First-principles data

PBE run on GaAlO3 (space group Pmn21) (remark: doubtful) finished: direction-averaged hole mass m_h (harmonic mean) = 2.568 m₀
PBE+D3(BJ) run on ZrS2 (space group P-3m1), -1.5% biaxial strain in the (0001) plane finished: direction-averaged hole mass m_h (harmonic mean) = 0.596 m₀, elastic strain energy = 5.241 meV atom⁻¹, average of the two in-plane principal stresses (tension taken as positive) = -2.549 GPa
r2SCAN run on ZrGeSi2O8 (space group P3m1), at the lattice parameters of TiGeSi2O8 (remark: doubtful) finished: direction-averaged hole mass m_h (harmonic mean) = 2.099 m₀
PBE run on Na2MnCl4 (space group Pbam), +1.5% uniaxial strain along [001] finished: direction-averaged hole mass m_h (harmonic mean) = 2.602 m₀, maximum local spin moment = 4.467 μB, elastic strain energy = 0.500 meV atom⁻¹, uniaxial stress σ (positive in tension) = 0.520 GPa
PBE run on Sc4GaN5 (space group C2/m) finished: direction-averaged hole mass m_h (harmonic mean) = 0.438 m₀
PW91 run on CdZnF4, free-standing 2D crystal, ε_xx = +3.6%, other strain components zero, x ∥ shortest lattice vector finished: direction-averaged hole mass m_h (harmonic mean) = 2.981 m₀
PBEsol run on Ge3Si3N8 (space group Pm), -1% (100) biaxial strain (remark: doubtful) finished: direction-averaged hole mass m_h (harmonic mean) = 1.657 m₀
r2SCAN run on C (space group Fd-3m), at 4 GPa finished: direction-averaged hole mass m_h (harmonic mean) = 0.319 m₀ [experimental value: C (diamond, Fd-3m): hole mass = 1.1 m_e (single crystal, effective mass from Hall data, natural p-type, Hall measurements)]
PBEsol run on Ba2SrSeO6 (space group Fm-3m) (remark: doubtful) finished: direction-averaged hole mass m_h (harmonic mean) = 1.886 m₀
PBEsol run on Ba2ZrTiO6 (space group Pmm2) (remark: doubtful) finished: direction-averaged hole mass m_h (harmonic mean) = 1.279 m₀
PBEsol run on BaSrZrTiO6 (space group P4/n) (remark: doubtful) finished: direction-averaged hole mass m_h (harmonic mean) = 1.431 m₀
PBEsol+D3 run on zinc tin trioxide (space group R32) finished: direction-averaged hole mass m_h (harmonic mean) = 1.613 m₀
PBE run on Cd4SnS6 (space group Cc) finished: direction-averaged hole mass m_h (harmonic mean) = 0.672 m₀
PBE run on cubic lanthanum aluminium oxide (space group Pm-3m), +2.4% (001) biaxial strain (remark: doubtful) finished: direction-averaged hole mass m_h (harmonic mean) = 0.931 m₀
PBE+D3(BJ) run on Hf3S4Se2 (space group Cm), +1% (010) biaxial strain finished: direction-averaged hole mass m_h (harmonic mean) = 0.302 m₀, elastic strain energy = 1.149 meV atom⁻¹, average of the two in-plane principal stresses (tension taken as positive) = 0.898 GPa
PBEsol run on pyrophanite (MnTiO3) (space group R-3), +2% uniaxial strain along [0001] finished: direction-averaged hole mass m_h (harmonic mean) = 2.184 m₀, maximum local spin moment = 4.149 μB, elastic strain energy = 2.291 meV atom⁻¹, uniaxial stress σ (positive in tension) = 3.745 GPa [experimental value: unstrained MnTiO3 (R-3): ordered moment = 4.55 μB (powder, for Mn, 4.2 K, neutron diffraction)]